Calculated properties

Crystal & Space group & Case & Method & Remark & Result & experiment \\
\hline
RhSb3 & Im-3 & - & LDA & - & cell volume per atom 24.3 A^3/atom & volume 24.59 Å³/atom (diffraction) \\
LaYSc2O6 & Pm, no. 6 & - & GGA-PBE & - & smallest first-neighbour distance of scandium 1.949 Å; distance from scandium to the furthest atom in its first coordination sphere 2.409 Å & - \\
ordered PbZr0.5Ti0.5O3 & P4/mmm, no. 123 & - & GW (G0W0@PBE) & - & calculated Eg 2.55 eV & - \\
ordered Cd0.25Hg0.25Zn0.5S & Cm, no. 8 & (100)-plane biaxial strain: -3% & GGA-PBE & - & calculated lowest direct bandgap 0.799 eV & - \\
L10 PtZn & P4/mmm & - & GGA-PBE & - & N(E) within ~0.2 eV of EF 0.226 states/eV per atom; ⟨vF⟩ 11.12 10⁵ m/s & - \\
Co3Au3Sn2 & Amm2, no. 38 & - & PET-OMat-S (machine-learned potential) & doubtful: it relaxed to a cell whose proportions differ from the given one's by over 8% & E_form 0.16 eV/atom & - \\
MgGeO3 & Cm, no. 8 & uniaxial ε_[100] = +1%, ε⊥ = 0 & r²SCAN & - & avg. NN distance rNN 1.828 Å; smallest first-neighbour distance of oxygen 1.720 Å & - \\
defect chalcopyrite CdGa2Te4 & - & - & GGA-PBE & without LO-TO splitting & highest-frequency Γ mode without LO–TO splitting 202 cm^-1 & highest zone-centre phonon 234 cm⁻¹ (Raman scattering) \\
SnSi2 & P3m1, no. 156 & - & GGA-PBEsol & - & elastic modulus C44 38.22 GPa; ν_VRH 0.248; empirically estimated Vickers hardness 6.260 GPa; polycrystalline longitudinal sound velocity 5.602 km/s; polycrystalline transverse sound velocity 3.241 km/s; elastic Debye temperature θD 368.6 K & - \\
ZrVN2 & P4/mmm, no. 123 & - & r²SCAN & doubtful & E_form -1.57 eV/atom & - \\
NdMn2Si2 & I4/mmm & +1.5% uniaxial strain along [110] & GGA-PBEsol & - & cell volume per atom 15.8 A^3/atom & unstrained NdMn2Si2 (I4/mmm): volume 16.98 Å³/atom (diffraction) \\
InGa2B2P5 & I-4m2 & +1% biaxial strain in the (001) plane & PET-OMAD-S (machine-learned potential) & - & strain energy per atom 1.823 meV per atom; half-trace of the in-plane stress tensor (compression negative) 1.677 GPa & - \\
zinc-blende Si0.5Ge0.5 & - & - & GGA-PBE & - & calculated Eg 0.61 eV & Si0.5Ge0.5 (alloy, amorphous): optical gap 1.45 eV (film, hydrogenated a-Si,Ge:H, about 50 at.% Ge, glow discharge, Tauc plot) \\
ordered In0.5Ga0.5As0.25P0.75 & R3m, no. 160 & - & PBE+D3(BJ) & - & E_form -0.26 eV/atom & - \\
ScCu2 & I4/mmm & +1.6% biaxial strain in the (001) plane & GGA-PBE & - & lowest zone-center optical phonon frequency (negative if imaginary) 138.8 cm^-1 & - \\
delta-TiN & - & - & GGA-PBEsol & - & cell volume per atom 9.3 A^3/atom & volume 9.49 Å³/atom (diffraction) \\